Simulation summary

Hg₄Pt (Im-3m, cubic), Pd_Pt defect, site fraction 1/5 by PBE (remark: doubtful: it includes the strain energy of another functional's geometry) -> substitutional energy -0.06 eV
ordered LiZnAs₀.₇₅P₀.₂₅ (P-43m, cubic) by PBE -> V/N 17.3 Å³ per atom
2H epsilon-GaSe, Liᵢ× defect, -0.75% biaxial (0001) strain, 32-atom supercell, Se-rich conditions by PBE+D3 (remark: doubtful: it includes the strain energy of another functional's geometry) -> E_form -0.28 eV
Cd₃Ca(111) slab (Pm-3m, cubic), 10.5 Å thick layer by PBEsol -> surface energy γ 0.57 J m⁻²
Al, (0001) thin film, thickness of about 7 Å, with substitution of the outermost Al by Co by PBEsol -> spin polarisation of the electronic states near the Fermi level -64.84 %
B1 RbF(001) slab, 8.4 Å thick layer by HSE06@PBE -> ionization potential (IP) 7.48 eV
InAlSe2, sheet by PBE -> max. Γ phonon freq. (computed cell) 415.1 cm-1
MoSSe (Cm, monoclinic) by HSE06@PBE -> calculated band-gap energy 1.36 eV; vs experimental value: MoSSe (P3m1): optical gap 1.68 eV (film, 1 layer, photoluminescence)
HfZrNbN3 (P21/m), (100) surface, 11.2 Å film by MACE-MPA-0 (machine-learned potential) -> surface energy γ 2.22 J m⁻²
orthorhombic NiGe (Pnma) by PBEsol -> density of states within about 0.2 eV of the Fermi energy 0.272 states/eV per atom
V₂ZrSi₆ (C222, orthorhombic) by PBEsol -> V/N 13.9 Å³ per atom
GeS2 (P42/nmc) by r2SCAN+D3(BJ) -> formation energy from the elements -0.46 eV atom⁻¹; vs experimental value: GeS2 (P21/c): formation enthalpy -125 kJ/mol (at 298 K, by fluorine bomb calorimetry)
NiFeMg₂F₈ (Immm, orthorhombic) by mBJ -> calculated band-gap energy 3.40 eV
TiSc₂SiO₇ (Cm, monoclinic) by MACE-MPA-0 (machine-learned potential) -> V/N 12.7 Å³ per atom
TiMo3Te8 (Pm), sheet, 2 layers by LDA -> density of states within about 0.2 eV of the Fermi energy 0.414 states/eV per atom
ordered W₀.₅Mo₀.₅O₃ (Pmn2₁, orthorhombic), freestanding sheet, 1 ML by PBE (remark: doubtful) -> ionization potential (IP) 8.67 eV
wurtzite ZnO (P63mc), (10-10) surface, 11.2 Å film by MACE-MPA-0 (machine-learned potential) -> surface energy γ 0.89 J m⁻²
AlIn₂As₂Sb(010) slab (Imm2, orthorhombic), 6.4 Å thick layer by r²SCAN -> ionization potential (IP) 4.86 eV
GeSi₂N₄(010) slab (P2₁/m, monoclinic), 7.4 Å thick layer by r²SCAN -> E_vac − E_CBM 4.72 eV
GeC7 (P-43m), neutral Li interstitial, 64-atom cell, Ge-rich by PBE (remark: doubtful) -> E_form 5.23 eV
Fe, (001) thin film, thickness of about 9 Å, with substitution of the outermost Fe by Co by LDA (VWN) -> net magnetization 2.19 μB/atom
MoSe2, sheet by PBE -> ionization potential (IP) 5.33 eV
Si2CGe (P3m1) by PBE -> density of states within about 0.4 eV of the Fermi energy 0.219 states/eV per atom
Zn2HgSeTe2 (P3m1), Mn substituting for Zn (next to 3 Se and 1 Te), 1 in 8 by PBEsol -> lattice parameter a 4.308 angstrom, lattice parameter c 10.59 angstrom, ⟨d⟩ from the doped site to its 4 NNs 2.611 angstrom, relative change in mean atomic volume 0.329 %
Hf2TiSnO8 (P2) by r²SCAN (remark: doubtful) -> electron band mass 1.30 m₀
Na₂H₆SnO₆ (R-3, rhombohedral), freestanding sheet, thickness of 2 layers by PET-OMat-S+D3(BJ) (machine-learned potential) -> energy of cleavage 0.59 J m⁻²
ordered PtGe₀.₅Si₀.₅(010) slab (Pmc2₁, orthorhombic), 18.0 Å thick layer by LDA (remark: doubtful: it includes the strain energy of another functional's geometry) -> surface energy γ 2.07 J m⁻²
WVN₂ (Imm2, orthorhombic) by PBE -> polycrystalline transverse sound velocity 4.493 km s⁻¹, Debye characteristic temperature from elastic data 699.0 K
AuScGe(11-20) slab (P6₃mc, hexagonal), 8.7 Å thick layer by r²SCAN -> E_vac − E_CBM 4.03 eV
GeBiSbTe₄ (Cm, monoclinic), freestanding sheet, 1 ML by LDA (remark: doubtful) -> ionization potential (IP) 5.39 eV
ordered Sn₀.₅Ge₀.₅(0001) slab (R-3m, rhombohedral), film thickness: 21.2 Å, termination: H by PBEsol -> work function 4.44 eV
2H-MoS₂, with +1.5% equibiaxial strain applied parallel to (0001) by PBE+D3(BJ) -> calculated widest band gap in the vicinity of the Fermi level 0.751 eV, calculated electronic gap between occupied and empty levels 0.751 eV